First-principles data

compound; space group; system; method; remark; result; experiment
ordered Ge0.5Si0.5O2; I-4; -; LDA; -; computed bandgap 4.73 eV; -
AlIn2P2As; Imm2; -2% strain applied along the [010] axis; MACE-MPA-0 (machine-learned potential); -; volume per atom 25.2 A^3/atom; -
Cr6YGe6; P6/mmm; -0.5% strain applied along the [0001] axis; GGA-PBEsol; -; "lattice parameter a 5.044 Å; lattice constant c 8.182 Å; density 7.706 g/cm^3; ⟨dNN⟩ 2.536 Å; shortest Ge–X distance (X in the first shell) 2.509 Å; longest Ge–X distance (X = first-shell neighbor) 3.173 Å"; unstrained Cr6YGe6 (HfFe6Ge6-type, P6/mmm): a = 5.169, c = 8.279 Å (powder X-ray diffraction)
SnHgEu4S6; P-3m1; -; r²SCAN; -; "density of states N(E) averaged over approximately EF ± 0.4 eV 0.841 states/eV per atom; DOS spin polarization near EF 74.85 %; maximum spin magnetic moment on a single atom 6.764 μB"; -
Na2CdSe2O6; R-3m; -; GGA-PBE; -; electron effective mass 0.62 mₑ; -
Pd2CaAs2; I4/mmm; under biaxial strain of +3% in the (001) plane; GGA-PBE; -; lowest zone-centre optic mode frequency (negative when imaginary) -40.29 cm^-1; -
GaAl2AsSb2; Imm2; at 4.5 GPa; GGA-PBEsol; without LO-TO splitting; top zone-centre optical mode 380 cm^-1; -
SnCsClI2; Pmmm; under biaxial strain of -0.5% in the (001) plane; GGA-PBEsol; -; "lattice parameter a 4.492 Å; unit cell dimension b 5.406 Å; lattice constant c 8.314 Å; density 4.448 g/cm^3; ⟨dNN⟩ 3.152 Å; shortest Sn–X distance (X in the first shell) 2.703 Å"; -
ScMgSe2I; I-4m2; at 4.5 GPa; LDA; -; lowest zone-centre optic mode frequency (negative when imaginary) -35.43 cm^-1; -
ordered Ge0.5Si2.5N4; Pm; -; LDA; -; hole effective mass (harmonic mean over directions) 1.028 mₑ; -
smithsonite (zinc carbonate); -; at the lattice parameters of NiCO3; r²SCAN; -; hole effective mass (harmonic mean over directions) 1.633 mₑ; -
Zr2YKO6; P4/mmm; -; HSE06@PBE; -; computed bandgap 4.62 eV; -